Task: estimate the DFT (PBE) result for TiPt3Si3Ge [Pm, no. 6].
Answer: volume 16.0 Å^3/atom

Q: What does DFT (LDA) give for Ga3SbAs2 [I-4m2]?
A: The K0 is 65 GPa.

Task: estimate the DFT (PBEsol) result for SmMn2Si2 [I4/mmm].
Answer: net magnetization 1.79 Bohr magnetons per atom

Q: What does PET-OMAD-S+D3(BJ) (machine-learned potential) give for Y2Sc2AlInN6 [P2/m, no. 10] (-3% isotropic strain within the (001) plane)?
A: The energy difference ΔE with respect to the unstrained lattice is 30.07 meV atom⁻¹ and the average in-plane stress (tensile positive) is -14.33 GPa.

Task: estimate the HSE06+D3(BJ) result for an isolated sheet of AgP2BiTe6.
Answer: calculated bandgap 1.38 eV

Q: What does MACE-MPA-0 (machine-learned potential) give for TiVO4 [Cmmm, no. 65] ([010] axis strained uniaxially by -2%)?
A: The volume is 10.4 Å^3/atom.

Q: What does GLLB-SC give for Al2BN3 [P63mc] (at 4 GPa)?
A: The conduction-band effective mass is 0.38 m0.

Q: What does optB88-vdW give for Sr2ZrHfO6 [P4/mmm]?
A: The calculated bandgap is 3.56 eV.

Q: What does DFT (LDA) give for InGaPAs [Pmm2, no. 25] (-1.5% isotropic strain within the (001) plane)?
A: The calculated bandgap is 0.35 eV.

Q: What does DFT (PBEsol) give for ScCu2GaO4 [P-3m1, no. 164]?
A: The volume is 11.8 Å^3/atom.

Task: estimate the DFT (LDA) result for TaVS5 [Pm, no. 6].
Answer: formation enthalpy -0.67 eV per atom

Task: estimate the DFT (PBEsol) result for Ba2ZrTiO6 [P4/mmm, no. 123] ([110] axis strained uniaxially by +1.5%) (remark: doubtful).
Answer: conduction-band effective mass 0.68 m0

Task: estimate the PBEsol+SOC result for CaCdZn2O4 [Amm2, no. 38] (-1.5% isotropic strain within the (010) plane).
Answer: conduction-band effective mass 0.21 m0

Q: What does DFT (r2SCAN) give for Cd2AsCl [R-3m, no. 166]?
A: The density of states within about 0.2 eV of the Fermi energy is 0.178 states/eV per atom and the mean Fermi velocity ⟨vF⟩ is 5.154 10⁵ m/s.

Task: estimate the DFT (PBEsol) result for PdAuSn8 [C222, no. 21] (-0.75% isotropic strain within the (001) plane).
Answer: first-shell Sn bond distance (max.) 3.031 Å and strain component in the direction normal to (001) 0.595 %

Q: What does r2SCAN+rVV10 give for WHfS3Te [P3m1, no. 156]?
A: The density of states within about 0.2 eV of the Fermi energy is 0.403 states/eV per atom.

Task: estimate the DFT (LDA) result for ordered Ga0.5Al0.5P [P3m1, no. 156] (pressure: 20 GPa).
Answer: lattice constant a 3.608 Å, unit cell dimension c 5.978 Å, ρ 3.909 g/cm^3, average nearest-neighbor distance ⟨dNN⟩ 2.218 Å, minimum distance from Al to its nearest neighbors 2.219 Å and first-shell Al bond distance (max.) 2.232 Å

Q: What does GFN1-xTB (tight binding) give for ZrTiS4 [P4/nbm] (started as Pban) (remark: doubtful: the gap is so narrow that the bands may be crossed or inverted)?
A: The calculated bandgap is 0.11 eV.

Task: estimate the GFN1-xTB (tight binding) result for ordered Sn0.125Si0.875C [Pm, no. 6] (shear strain of +4.5% between the [010] and [100] directions).
Answer: harmonic average of the effective mass of holes over crystal directions 1.128 m0, energy difference ΔE with respect to the unstrained lattice 9.125 meV atom⁻¹ and τ_shear 5.648 GPa

Q: What does SevenNet-0+D3(BJ) (machine-learned potential) give for InAlAsSb [Pmm2, no. 25]?
A: The minimum optical phonon frequency ω_min at the Γ point (imaginary modes negative) is 69.44 cm⁻¹.

Task: estimate the DFT (PBE) result for ErZn5 [P6/mmm] (-1.5% uniaxial strain along [0001]) (remark: doubtful: the cells may be in different spin or electronic states, so their differences needn't come from the stated change).
Answer: lattice constant a 5.362 Å, ρ 7.899 g/cm^3, average nearest-neighbor distance ⟨dNN⟩ 2.681 Å, minimum distance from Er to its nearest neighbors 3.096 Å, first-shell Er bond distance (max.) 3.397 Å and mean transverse normal strain 0.337 %
When unstrained ErZn5 (P6/mmm) is measured, a = 5.388, c = 4.185 Å (diffraction).

Task: estimate the RPBE+D3 result for InGa2N2Sb [Imm2, no. 44].
Answer: density of states within about 0.2 eV of the Fermi energy 0.182 states/eV per atom

Q: What does DFT (PBE) give for AgSnF6 [P-1, no. 2]?
A: The calculated bandgap is 0.00 eV.

Q: What does DFT (r2SCAN) give for calcite-type vanadium(III) borate (antiferromagnetic order between adjacent (0001) planes)?
A: The maximum local spin moment is 1.841 μB.

Task: estimate the DFT (r2SCAN) result for ErCuSn [F-43m, no. 216].
Answer: calculated bandgap 0.00 eV

Q: What does revPBE give for Co3NiSi8 [Pmmm, no. 47]?
A: The density of states within about 0.4 eV of the Fermi energy is 0.262 states/eV per atom.

Task: estimate the Tersoff (force field) result for ordered Ge0.3Si0.7 [Imm2, no. 44].
Answer: volume 20.8 Å^3/atom

Q: What does DFT (LDA) give for InAlS3 [P63/mmc, no. 194]?
A: The K0 is 89 GPa.

Task: estimate the rigid-ion Morse (force field) result for theta-Al2O3 [C2/m] (+3% uniaxial strain along [010]).
Answer: volume 9.0 Å^3/atom
In experiments on unstrained Al2O3 (C2/m), the volume is 9.37 Å³/atom (diffraction).

Q: What does SevenNet-l3i5 (machine-learned potential) give for CoNiF4 [P21/c, no. 14] ([010] axis strained uniaxially by -2.25%)?
A: The energy difference ΔE with respect to the unstrained lattice is 0.948 meV atom⁻¹ and the uniaxial stress (tension positive) is -1.108 GPa.

Q: What does WC give for cuprostibite (dicopper antimonide) (+1.5% isotropic strain within the (001) plane)?
A: The density of states within about 0.2 eV of the Fermi energy is 0.322 states/eV per atom.

Task: estimate the MACE-MPA-0 (machine-learned potential) result for ordered Hf0.25Zr0.75N [Pm-3m, no. 221].
Answer: Voigt–Reuss–Hill shear modulus 125.0 GPa, aggregate Young's modulus Y (VRH) 322.9 GPa, elastic stiffness c11 493.6 GPa, elastic stiffness c12 140.7 GPa, elastic stiffness c44 98.95 GPa and isotropic Poisson ratio (VRH) 0.292